First-principles data

Crystal, Space group, Case, Method, Remark, Enthalpy of formation [eV/atom], experimental value
Ru6AlSi, "P4/mmm, #123", -, PET-OMat-S (machine-learned potential), -, 0.0, -
YLuCu2Te4, "P2/m, #10", -, MACE-MPA-0+D3(BJ) (machine-learned potential), -, -0.8, -
PbMn4Se2Te3, "I-4m2, #119", -, MACE-MPA-0 (machine-learned potential), -, -0.3, -
AuSbAs, "P2_13, #198", -, WC, -, 0.0, -
TiNb2Ru4Al, "R-3m, #166", -, WC, doubtful: it includes the strain energy of another functional's geometry, -0.6, -
W8SiC3, "R-3m, #166", -, AM05, doubtful: it includes the strain energy of another functional's geometry, 0.3, -
C5H10N2Te2, C2/c, -, DFT-LDA, doubtful: it includes the strain energy of another functional's geometry, 0.0, -
TiVB6, "Cm, #8", -, r²SCAN, -, -0.5, -
Pd6NiGa, P4/mmm, -, optPBE-vdW, -, -0.2, -
MgAl2B6, "P6/mmm, #191", -, AM05, -, -0.1, -
Pu4BiSb3, "Pm-3m, #221", -, GGA-PBEsol, doubtful, -0.6, -
YCu2Al3, "P6/mmm, #191", -, GGA-PBEsol, -, -0.5, -
C3Br3N3, "C2/c, #15", -, HSE06+D3(BJ), -, 0.1, CNBr (Pmmn): formation enthalpy 33.58 kcal/mol (298 K)
C6H9TlF3NO, P21/c, -, HSE06+D3(BJ), -, -0.6, -
BaAg2C2O6, P-3, -, rev-vdW-DF2, -, -1.5, -
C10H8Br2Cl2Bi2Pt, "P-1, #2", -, rVV10, -, 0.0, -
RhRuAl, "Fmmm, #69", -, r²SCAN, doubtful: it includes the strain energy of another functional's geometry, -0.2, -
ScRe5, "C2/m, #12", -, HSE, -, 0.0, -
Cs4Ag2AsSb, Amm2, -, PET-OMat-S (machine-learned potential), -, -0.4, -
PbCdSTe, "R3m, #160", -, PET-MAD-S 1.6 (machine-learned potential), -, -0.5, -
In2TeS, "P4/mmm, #123", -, MACE-MPA-0 (machine-learned potential), -, -0.3, -
TiNiPt2AlGa, "Pmm2, #25", "Pmm2 ordering, 50% unlike pairs", r²SCAN, -, -0.7, -
SrAgAl, "P-62m, #189", -, HSE, -, -0.2, -
ZrNbFe3Co, "R3m, #160", -, PET-OMat-S (machine-learned potential), -, -0.2, -
Mg2Cd4Se5S, P1, -, r²SCAN, -, -1.0, -
MgSc2SnN4, "Pmm2, #25", -, GGA-PBEsol, -, -1.1, -
PbSi4C7, "Amm2, #38", -, r²SCAN, doubtful: it includes the strain energy of another functional's geometry, 1.1, -
InGeTe3, "P-31m, #162", -, PET-OMAD-S (machine-learned potential), doubtful: it includes the strain energy of another functional's geometry, -0.2, -
Zn5STe4, "I-4, #82", -, GGA-PBEsol, -, -0.5, -
B2 NiHf, -, -, WC, doubtful: it includes the strain energy of another functional's geometry, -0.4, NiHf (Cmcm): formation enthalpy -0.501 eV per atom (by direct synthesis calorimetry)
Mn4FePtNi4, "P4mm, #99", -, GGA-PBEsol, -, 0.0, -
Sr4OSe3, "P4/mmm, #123", -, GGA-PBEsol, -, -2.1, -